PET-OMat-S (machine-learned potential) gives Sn2Ge6Se6TeS (No. 44) a cell volume per atom of 24.9 Å3/atom.

r2SCAN predicts that Sr3In2O6 (I4/mmm) (+1.5% biaxial strain in the (001) plane) has a cell volume per atom of 16.1 Å3/atom.

rev-vdW-DF2 gives NbWS2Se2 (No. 6) ((001) in-plane biaxial strain of +1.6%, no out-of-plane cell relaxation) a calculated band gap of 0.00 eV.

r²SCAN+D3(BJ) predicts that CN6O (Pnma) (at 4 GPa) has a longest O–neighbour distance in the first coordination sphere of 1.216 Å and a relative volume change of -15.38 %.

N12 predicts that WMnFeGa (No. 216) has a cell volume per atom of 12.2 Å3/atom.

GAM predicts that Cd2Si2PAs3 (No. 5) (P1 ordering, 67% unlike pairs) has a calculated band gap of 1.13 eV.

HSE06 gives α-Ti (P63/mmc) a N(E) within ~0.2 eV of E_F of 0.519 states/eV per atom and a mean Fermi velocity ⟨v_F⟩ of 4.775 10⁵ m/s.

vdW-DF3-opt2 gives ZrNbNi2Si4 (No. 99) a cell volume per atom of 14.4 Å3/atom.

rev-vdW-DF2 predicts that indium monotelluride (No. 12) has an electron effective mass m* of 0.10 m₀. Measurements on InTe (tetragonal, I4/mcm) find an electron mass of 0.09 m_e.

PBEsol gives L12 MnPt3 (Pm-3m) a cell volume per atom of 14.5 Å3/atom. When it is measured, the volume is 14.83 Å³/atom (diffraction).

HSE06 predicts that monoclinic zirconium dioxide (remark: doubtful) has a hole effective mass (harmonic mean over directions) of 2.460 m₀.

r2SCAN gives K3NbO2SeS (Cmc21) a cell volume per atom of 28.2 Å3/atom.

rev-vdW-DF2 gives Mo3TaSe4Te4 (No. 6) a calculated band gap of 0.00 eV.

SevenNet-l3i5 (machine-learned potential) predicts that La2YLi3O6 (No. 12) has a cell volume per atom of 17.2 Å3/atom.

PBEsol gives Al6In2N (No. 225) a cell volume per atom of 16.8 Å3/atom.

GFN1-xTB (tight binding) gives Rh7Al (Fm-3m) (-1.5% biaxial strain in the (001) plane) an energy difference ΔE with respect to the unstrained lattice of 5.730 meV/atom and a mean in-plane stress σ_∥ (positive = tensile) of -4.814 GPa.

PBEsol predicts that K3Ag2AuAs2 (No. 12) ((001) in-plane biaxial strain of +2.4%, no out-of-plane cell relaxation) (remark: doubtful) has an electron effective mass m* of 0.29 m₀.

SCAN predicts that VWTa2C4 (No. 166) (remark: doubtful: it includes the strain energy of another functional's geometry) has an E_f of -0.35 eV atom⁻¹.

PBEsol gives Au2Ni2SnBi (No. 63) a cell volume per atom of 18.0 Å3/atom.

GW (G₀W₀@HSE06) predicts that InGeS3 (C2/m) has a calculated smallest valence-to-conduction band gap at the same k-point of 2.429 eV.

HSE06 gives PtN2 (Pa-3) (+0.8% biaxial strain in the (001) plane) (remark: doubtful) a hole effective mass (harmonic mean over directions) of 0.272 m₀.

MACE-MPA-0 (machine-learned potential) predicts that zinc metastannate (No. 167) has a cell volume per atom of 11.9 Å3/atom.

AM05 gives PtSn (No. 221) a v_L (polycrystal) of 3.370 km/s, a transverse sound velocity v_t of the polycrystalline aggregate of 0.949 km/s and a θ_D from the mean sound velocity of 121.6 K.

HSE06 predicts that FeAgO4 (No. 82) (-0.8% equibiaxial strain in (100)) has a net spin moment of 0.17 μ_B/atom.

PBEsol gives K2PdZn2Cl8 (No. 12) a mass density of 2.710 g/cc, a mean NN distance of 2.355 Å, a unit-cell parameter a of 11.66 Å, a b of 6.534 Å, a lattice constant c of 10.79 Å and an angle between the a and c axes of the conventional cell of 116.8 deg.

PBEsol gives wolframite-type NiMoO4 (P2/c) a cell volume per atom of 10.2 Å3/atom.

PET-OMat-S (machine-learned potential) gives AlNb2Mo (No. 123) a bulk modulus B of 161 GPa.

rVV10 gives TaS2H (No. 160) a cell volume per atom of 15.5 Å3/atom.

HSE06 predicts that Nb2MoO8 (No. 35) ((001) in-plane biaxial strain of +3%, no out-of-plane cell relaxation) has a calculated band gap of 2.45 eV.

HSE06 gives Ce2PdPt5Al4 (Cmmm) a spin polarization ratio near the Fermi energy of 3.54 % and a max. atomic spin moment m_s of 1.000 μ_B.

LDA predicts that VBr2Cl (No. 40) has a cell volume per atom of 22.6 Å3/atom.

PBE+U predicts that In2NiFeF7 (No. 44) has a unit-cell parameter a of 7.693 Å, a b of 10.66 Å and a lattice constant c of 8.418 Å.